compound; space group; system; functional; calculated band gap [eV]; experimental value
ScAuSn; P63/mmc; -; HSE06; 0.00; -
K4Au4SnSi; C2; -; HSE06; 0.00; -
Zr2NbS3Te3; P3m1; -; optB88-vdW; 0.00; -
W2CoIr; Pmma; -1.5% biaxial strain parallel to (010); r2SCAN; 0.00; -
Pb3Cd2S3Te2; R3m; -; HSE06; 1.09; -
InAl2B5N8; P3m1; -; vdW-DF2; 0.00; -
InPS; C2/m; -; HSE06+D3(BJ); 1.63; -
MgNi2Te3; P6322; -1.6% biaxial strain in the (0001) plane; HISS; 0.00; -
CuAu-ordered copper indium sulfide; P-4m2; -; MS2; 0.17; CuInS2 (I-42d): band gap 1.56 eV (powder, optical transmission)
LaYNi4Ga2; P-6m2; -; WC; 0.00; -
NiAg; Pmma; NSP calculation; HSE06; 0.00; -
Sr2CdSb2; Cmc21; -; HSE06; 1.13; -
OsS2Br12; C2/m; at 1 GPa; HISS; 1.79; -
Ga2Te3; I41md; -; HSE06; 1.61; Ga2Te3 (defect zincblende, F-43m): band gap 1.35 eV
La2FeCoO6; R-3; -0.75% uniaxial strain along [0001]; r2SCAN; 1.16; -
CaSbO3; R-3; -; PBE0; 3.28; -